Simulation summary

Zn2SeTe in P3m1, at 8 GPa | GGA-PBEsol | volume per atom: 22.5 Å³/atom
Mn2Fe3Pt4Ni3 in Amm2, +3% uniaxial strain along [001] | GGA-PBE | volume per atom: 13.5 Å³/atom
tetragonal MgZnS2 in P4/mmm | r²SCAN | volume per atom: 16.9 Å³/atom
tetragonal MnCo in P4/mmm, biaxial ε∥ = -1%, (110) plane | GGA-PBEsol | volume per atom: 10.0 Å³/atom
tetragonal Ba2TiVO6 in P4/mmm, +3% strain applied along the [001] axis | SevenNet-0 (machine-learned potential) | volume per atom: 13.1 Å³/atom
trigonal GeC5 in P3m1, biaxial ε∥ = +1.2%, (0001) plane | LDA | volume per atom: 7.6 Å³/atom
trigonal GaAl2PAs2 in P3m1 | r²SCAN+rVV10 | volume per atom: 21.9 Å³/atom
monoclinic ZrMoSe4 in P2/m | rVV10 | volume per atom: 23.2 Å³/atom
tetragonal MgZnO2 in P4/mmm, -1.5% strain applied along the [110] axis | PET-OMat-S (machine-learned potential) | volume per atom: 9.9 Å³/atom
monoclinic CrPdOSe in Cm | PET-OMat-S (machine-learned potential) (remark: doubtful: it relaxed to a cell whose proportions differ from the given one's by over 8%) | volume per atom: 16.0 Å³/atom
orthorhombic HfTaNb2Si4 in Pmmm | GGA-PBE | volume per atom: 16.3 Å³/atom
alpha-quartz SiO2 in P3221, +3% biaxial strain in the (0001) plane | GGA-PBE | volume per atom: 14.2 Å³/atom [experiment: unstrained SiO2 (P3221): volume = 12.54 Å³/atom (diffraction)]